Simulation summary

Al₆ZrSn (Amm2, orthorhombic) | r2SCAN+rVV10 | volume 17.9 A^3/atom
MgZn₂As₂ (P-3m1, trigonal) | GGA-PBEsol | volume 18.7 A^3/atom
omega-phase titanium | r2SCAN-L | volume 17.0 A^3/atom [measured: Ti (P63/mmc): volume 17.66 Å³/atom (diffraction)]
wurtzite gallium monoarsenide, -0.5% biaxial strain in the (11-20) plane | MS1 | volume 23.0 A^3/atom [measured: unstrained GaAs (F-43m): volume 22.59 Å³/atom (diffraction)]
In3Ga2Sb5 (I-4m2) | r²SCAN | volume 32.6 A^3/atom
wurtzite MgSe (P63mc), +1.2% biaxial strain in the (11-20) plane | GGA-PBEsol | volume 26.4 A^3/atom
ordered Sn₁.₅Si₁.₅Pb (Amm2, orthorhombic) | HSE | volume 30.1 A^3/atom
PrPdSn (P-62m, hexagonal) | GGA-PBEsol | volume 22.2 A^3/atom [measured: PrPdSn (Pnma): volume 23.26 Å³/atom (diffraction)]
RbNa₂As (Fm-3m, cubic) | LDA | volume 24.7 A^3/atom
Ca₂NiPtGa (Imm2, orthorhombic), at 4.5 GPa | r2SCAN+rVV10 | volume 18.9 A^3/atom
HgSc₄As₄Se (R3m, rhombohedral), +1.5% uniaxial strain along [11-20] | SevenNet-l3i5 (machine-learned potential) | volume 29.4 A^3/atom
Hf₂O (P-3m1, trigonal) | optB88-vdW | volume 15.5 A^3/atom
SrCaPtAg (C2, monoclinic) | r2SCAN+D3(BJ) | volume 25.8 A^3/atom
Ti₃WRu₄ (Pmmm, orthorhombic) | r²SCAN | volume 14.5 A^3/atom
MnFeAl₂ (P4/mmm, tetragonal), +1% biaxial strain in the (100) plane | MACE-MPA-0 (machine-learned potential) | volume 12.6 A^3/atom
Nb₄CN (C2/m, monoclinic) | r²SCAN | volume 13.9 A^3/atom
Sc₃RuAg₂ (P4/mmm, tetragonal), -1% uniaxial strain along [001] | rev-vdW-DF2 | volume 18.4 A^3/atom
GaTaO4 (F-43m) | MACE-MPA-0 (machine-learned potential) | volume 25.7 A^3/atom
Fe₂CoGe (C2/m, monoclinic) | HSE12s | volume 13.6 A^3/atom
Ta₃Ir₆Cu₂Au (Immm, orthorhombic) | GGA-PBEsol | volume 14.6 A^3/atom
CuPt-ordered In₀.₅Al₀.₅P, -1% biaxial strain in the (0001) plane | SCAN+rVV10 | volume 22.4 A^3/atom
BaMnNiSbAs (C222₁, orthorhombic) | SevenNet-l3i5 (machine-learned potential) | volume 22.9 A^3/atom
In₂BiSbSe₄ (P2/m, monoclinic), -0.8% biaxial strain in the (001) plane | PET-OMAD-S (machine-learned potential) | volume 26.7 A^3/atom
SnPbTi₂O₆ (I4mm, tetragonal) | r²SCAN | volume 13.4 A^3/atom
ordered Zn₀.₂₅Cd₀.₇₅ZrBi (I4mm, tetragonal) | PET-OMat-S (machine-learned potential) | volume 25.3 A^3/atom
ordered Cd₀.₂₅Hg₀.₂₅Zn₀.₅Se (P-42m, tetragonal) | r²SCAN | volume 25.8 A^3/atom
Na₅LiCl₃Br₃ (P1, triclinic) | GGA-PBEsol | volume 30.1 A^3/atom
PdSe₂Br₆ (P-1, triclinic), at 4 GPa | r2SCAN+D3(BJ) | volume 25.6 A^3/atom
BiTeS (C2/m, monoclinic), +2.4% uniaxial strain along [010] | LDA | volume 29.5 A^3/atom
Cs4ZnAs2 (R-3m) | MACE-MPA-0+D3(BJ) (machine-learned potential) | volume 44.3 A^3/atom
HfZrTiSeS₅ (Cm, monoclinic) | rVV10 | volume 22.4 A^3/atom
Rh₅Ru (P4/mmm, tetragonal) | GGA-PBEsol | volume 13.5 A^3/atom